compound & symmetry & method & result & measured \\
\hline
Pd2Si & P-62m & rev-vdW-DF2 & volume per atom 14.2 Å^3/atom & volume 13.94 Å³/atom (diffraction) \\
beta-gallium nitride & - & BLYP & volume per atom 12.1 Å^3/atom & GaN (P63mc): volume 11.52 Å³/atom (diffraction) \\
ilmenite-type magnesium metasilicate & - & MS2 & modulus of elasticity in shear (isotropic) 134 GPa; aggregate Young's modulus 331 GPa; orientation-averaged Poisson's ratio 0.238; elastic stiffness coefficient c$_{11}$ 462 GPa; elastic stiffness coefficient c$_{12}$ 149 GPa; elastic stiffness coefficient c$_{13}$ 81.6 GPa & shear modulus 130 GPa (Brillouin scattering), Poisson's ratio 0.24 (akimotoite), C11 472 GPa (ilmenite structure, 298 K), C12 168 GPa (ilmenite, single crystal), C13 78 GPa (single crystal, Brillouin spectroscopy at room conditions); MgSiO3 (phase not stated): Young's modulus 90 GPa (ceramic) \\
L12-ordered Mn$_3$Ir & - & DFT-PBE & magnetic moment 0.37 Bohr magnetons per atom & - \\